Calculated properties

Within GGA-PBEsol, CdZnSSe [Pmc2$_1$] (-1.2% uniaxial strain parallel to [010]) (remark: doubtful) is found to have an ε(0) of 10.
sinoite (disilicon dinitride oxide) (biaxially strained by -3% in the (001) plane, cell otherwise fixed) was studied in GGA-PBEsol, where its ε(0) equals 6. Experimentally, unstrained Si2N2O (Cmc21) has a static permittivity of 6.17 (dielectric measurement at 1 MHz).